r²SCAN+rVV10 predicts that LiY(BH4)4 (P-42m) has an E_form of -0.33 eV per atom.

DFT-r2SCAN predicts that CuZnO2 (Pmma) has an E_form of -1.11 eV per atom.

r²SCAN+rVV10 predicts that Bi2 O6 Zn1 (P42/mnm, No. 136) has an E_form of -1.12 eV per atom.

DFT-r2SCAN gives As2 Fe3 Ni2 Rb1 (R-3m, No. 166) an E_form of -0.29 eV per atom.

DFT-PBE predicts that quartz-type BeF2 (P3121, No. 152) has an E_form of -3.25 eV per atom. Measurements on BeF2 (P3121) find a formation enthalpy of -1026.8 kJ/mol (quartz type, 298 K).

DFT-PBE predicts that B2 Ba1 Os2 (I4/mmm, No. 139) has an E_form of -0.18 eV per atom.

DFT-r2SCAN predicts that CsCl-type CeAl has an E_form of -0.35 eV per atom. As measured, CeAl (Cmcm) has a formation enthalpy of -92.01 kJ/mol (powder, 300 K, direct isoperibol calorimetry).

r²SCAN+rVV10 predicts that FeGaN2 (Pna21) has an E_form of -0.39 eV per atom.

HSEsol gives NaBaInAs2 (I-4m2) an E_form of -0.76 eV per atom.

DFT-PBE gives Fe1 Ni2 Pt1 (I-4m2, No. 119) an E_form of -0.16 eV per atom.

DFT-r2SCAN predicts that Co1 N3 Y2 (Immm, No. 71) has an E_form of -1.26 eV per atom.

DFT-r2SCAN gives Ga4 O5 (Pmm2, No. 25) an E_form of -1.84 eV per atom.

DFT-PBE predicts that cubic double perovskite Ba2ScOsO6 has an E_form of -2.50 eV per atom.

DFT-r2SCAN predicts that TaOsGe (Pnma) has an E_form of -0.23 eV per atom.

r²SCAN+U predicts that Cr3 F9 K2 (P1, No. 1) has an E_form of -2.93 eV per atom.

DFT-HSE06 gives BaYCuSe3 (Cmcm) an E_form of -1.83 eV per atom.